Computed values

Compound & Space group & Case & Functional & Result & measured \\
\hline
InGa2Al2N5 & I-4m2 & - & HSE12s & calculated minimum direct band gap 2.808 eV & - \\
Sr2HfO4 & Pbam & - & N12-SX & calculated minimum direct band gap 5.227 eV & - \\
AuInS2 & R-3m & - & mBJ & calculated minimum direct band gap 2.107 eV & - \\
Cu3Ga3SiSe8 & P-4 & - & GW (G₀W₀@r2SCAN) & calculated minimum direct band gap 1.635 eV & - \\
In2GaAl3P6 & P-4m2 & - & HSE & calculated minimum direct band gap 2.379 eV & - \\
KIF2 & P63/mmc & +3% biaxial strain in the (10-10) plane & HSEsol & calculated minimum direct band gap 2.797 eV; strain-induced change in total energy 4.223 meV per atom; half-trace of the in-plane stress tensor (compression negative) 0.866 GPa & - \\
SnSiO4 & Cmmm & under biaxial strain of -4.5% in the (001) plane, other dimensions fixed & GW (G₀W₀@r2SCAN) & calculated minimum direct band gap 6.206 eV & - \\
AuAlSSe & I212121 & - & r²SCAN & calculated minimum direct band gap 1.598 eV & - \\
B4 magnesium selenide & - & (11-20) biaxial strain, ε = +1.2% & DD-r2SCANH & calculated minimum direct band gap 4.423 eV & unstrained MgSe (zinc blende, F-43m): band gap 4.05 eV (300 K) \\
CaAu2GeS2Se2 & C2 & - & HSE12 & calculated minimum direct band gap 2.503 eV & - \\
GeO2 & Ama2 & - & HSE & calculated minimum direct band gap 5.774 eV & GeO2 (rutile, P42/mnm): band gap 4.68 eV (10 K, optical absorption) \\
SrTl2O2 & R-3m & - & OFR2 & calculated minimum direct band gap 1.691 eV & - \\